DFT results

crystal; symmetry; case; functional; result; lab value
Na2InAlTe4; I-4; -; r2SCAN; total magnetic moment per atom 0.00 Bohr magnetons per atom; -
MnVO₄; Cmcm; -; r²SCAN+U; "mass density 3.92 g cm⁻³; energy above the lowest-energy combination of other phases 19 meV per atom"; -
(021) Cu₂MnTe₃ surface; Fdd2; -; r2SCAN; surface formation energy 0.25 J m⁻²; -
AgZn₃; P6₃/mmc; -; r2SCAN; enthalpy of formation -0.03 eV per atom; -
Y₅N₄; P3̄m1; -; Meep, on r²SCAN; "wire grid polarizer contrast ratio at 365 nm 12.2 dB; transmission of the wire grid at 365 nm 74 %"; -
LiNdTi₂O₆; Pmc2₁; -; Boltzmann equation in the hybrid HSE06; "off-diagonal share of the lattice thermal conductivity at 300 K in an HSE06 BTE calculation 18.21 %; max-to-min anisotropy ratio of the phonon thermal conductivity at 300 K from HSE06 BTE calculations 1.09; HSE06-BTE phonon thermal conductivity at 300 K, minimised over all directions 3.80 W/m-K; average fractional linewidth Γ/ω at T = 300 K from the HSE06 phonon BTE 3.01 %; κ_l,avg (HSE06, T = 300 K) 3.92 W/m-K"; -
Y₃SnSe₂; C2/c; pair: Se Sn; a learned potential, in random cells that it relaxed and DFT didn't; MLIP ordering energy (MLIP-relaxed cells, no DFT relaxation) 27 meV per atom; -
Cs2MgSnTe4; I-42m; -; perturbation theory (r²SCAN); high-frequency dielectric constant used as input to AMSET 5.4; -
CuTlAs; P4/nmm; -; r2SCAN; cell volume per atom 22.1 A^3/atom; -
Sc₂Cu₅Ga₃; R3̄m; -; r2SCAN; "rigidity modulus 43 GPa; Young's modulus of elasticity 116 GPa"; -
BaTe3; P-421m; -; a photodiode's simulation (drift-diffusion, with HSE06's gap and carriers and r²SCAN+rVV10's spectrum); "η × f_3dB 0.00 GHz; photodiode quantum efficiency (QE) at 980 nm 0.00 %"; -
Cu7S4; Pnma; (011) surface; r2SCAN; workfunction 5.11 eV; -
Zn₂GeS₄; I4̄2m; -; HSE06; minimum vertical separation between the two lowest conduction bands near the CBM (HSE06, up to 5 eV) 0.69 eV; -
HgGa₄Sb₄Te; R3m; -; Boltzmann equation in r²SCAN; "proportion of κ_L due to wave-like phonon tunnelling at 300 K (Boltzmann equation, r2SCAN) 2.81 %; ratio of maximum to minimum directional lattice thermal conductivity at 300 K from the Boltzmann transport equation with the r2SCAN functional 3.99; lattice thermal conductivity along the least conductive direction at 300 K (BTE, r2SCAN) 1.14 W/m-K; mean relative spectral width of the phonon modes at 300 K from Boltzmann transport theory at the r²SCAN level 2.20 %; orientation-averaged phonon thermal conductivity at 300 K from r²SCAN Boltzmann transport calculations 3.42 W/m-K"; -
(111̄) LaAgTe₂ surface; P2₁/c; -; r2SCAN; surface formation energy 0.38 J m⁻²; -
La₂C; P4/mmm; no spin; rev-vdW-DF2; theoretical band-gap energy 0.00 eV; -
ScAg₂; I4/mmm; -; r2SCAN; cell volume per atom 18.6 A^3/atom; -
La₃BiSe₆; Cmc2₁; -; r2SCAN; "mass density 5.87 g cm⁻³; energy above the lowest-energy combination of other phases 42 meV per atom; cohesive energy per atom 4.75 eV per atom"; -
Mg₂InSbN₄; Pc; -; r2SCAN; theoretical minimum direct band gap 1.63 eV; -
Sc₃Bi₂Te; P6₃/mmc; -; r²SCAN+rVV10; "mass density 7.15 g cm⁻³; energy above the lowest-energy combination of other phases 8 meV per atom; cohesive energy per atom 4.41 eV per atom; DOS(E_F) 0.49 per eV per atom"; -
calcium ferrite-type CaAl₂O₄; Pnma; -; r2SCAN; ε_s 11.1; -
RuPtBe₂; Fm3̄m; -; r²SCAN+rVV10; total magnetic moment per atom 0.00 Bohr magnetons per atom; -
La₃V₂N₆; I4/mmm; -; phonons alone in r²SCAN, at 300 K; "r2SCAN electron mean free path at 300 K, including any spin-orbit correction 4.9 nm; phonon-limited electrical resistivity at 300 K 73.85 micro-ohm cm"; -
CaMg₂Bi₂; P3̄m1; temperature: 300; PBEsol; "phonon thermal conductivity κ_ph in the best heat-conducting direction at 300 K (Boltzmann transport, PBEsol functional) 4.19 W/m-K; κ_l,avg (300 K, isotopically pure, BTE, PBEsol) 3.98 W/m-K; relative contribution of four-phonon processes to the scattering of heat-carrying modes at 300 K, from the Boltzmann transport equation with the PBEsol functional 13.7 %; Λ_50 (PBEsol phonon BTE, 300 K) 40.0 nm; phonon thermal conductivity in the a direction at 300 K from the BTE with PBEsol force constants 3.84 W/m-K; κ_L along b at 300 K (BTE, PBEsol) 3.84 W/m-K"; thermal conductivity 2.91 W/(m K) (polycrystal, 295 K, less the electrons' part, measured total less Wiedemann-Franz electronic part)
BaCa₂MgSi₂O₈; P3̄; -; HSE06, with r²SCAN's spin-orbit correction; theoretical photodiode E_g 7.01 eV; -
Hf₃Sn; Cmcm; -; r2SCAN; cell volume per atom 21.4 A^3/atom; -
Si₂TeS₂; Cc; -; r²SCAN+rVV10; "rigidity modulus 7 GPa; Young's modulus of elasticity 18 GPa"; -
Zn2GaO2N; P63mc; -; HSE06 with spin-orbit coupling where it matters, over all directions; electron effective mass m* 0.24 mₑ; -
Hf2ZnSb3; P-4m2; (001) surface; r2SCAN; surface formation energy 0.72 J m⁻²; -
SrGe₂O₃; Cmcm; -; HISS; "theoretical HISS band gap 3.43 eV; theoretical HISS minimum direct gap minus fundamental gap 0.29 eV"; -
PrMoN2; Pnma; -; r2SCAN; enthalpy of formation -1.06 eV per atom; -
wurtzite-derived Zn₃MoN₄; -; -; r²SCAN+rVV10; "mass density 6.03 g cm⁻³; energy above the lowest-energy combination of other phases -115 meV per atom; cohesive energy per atom 4.17 eV per atom"; -